How well do first-principles methods describe AuCu3-type YPd3?

Volume. In the lab it is 16.83 Å³/atom (diffraction). Calculations give 17.09 Å³/atom with optB86b-vdW, 16.69 Å³/atom with PBEsol, 17.59 Å³/atom with PBE, 16.19 Å³/atom with LDA, 16.68 Å³/atom with AM05, 16.23 Å³/atom with HSE06+D3, 16.85 Å³/atom with PBE+D3, 17.17 Å³/atom with PET-MAD (a learned potential that was trained on r2SCAN), at its own relaxed structure and not DFT's, 18.61 Å³/atom with BLYP, 18.12 Å³/atom with RPBE, 17.19 Å³/atom with HSE06, 16.8 Å³/atom with revTPSS, 16.96 Å³/atom with TM and 17.17 Å³/atom with r2SCAN.

Lattice constant a. In the lab it is 4.073 Å (diffraction), 4.076 Å (ordered Cu3Au type) and 4.074 Å (AuCu3 I type (L1_2)). Calculations give 4.08 Å with SCAN, 4.128 Å with PBE, 4.016 Å with LDA, 4.089 Å with optB86b-vdW, 4.255 Å with vdW-DF2, 4.098 Å with r2SCAN, 4.098 Å with PBE0, 4.069 Å with r2SCAN+D3, 4.069 Å with PBE+D3, 4.058 Å with PBEsol, 4.159 Å with rVV10, 4.162 Å with BEEF-vdW, 4.019 Å with HSE06+D3 and 4.096 Å with HSE06.

Debye temperature. Measurements give 312 K (polycrystal, calorimetric, low-temperature specific heat). Calculations give 309.8 K with PET-OMAD-S (machine-learned potential), 286.2 K with PET-OMat-S (machine-learned potential), 315.4 K with r2SCAN, 325.9 K with PBEsol, 316.6 K with rev-vdW-DF2 and 331 K with LDA.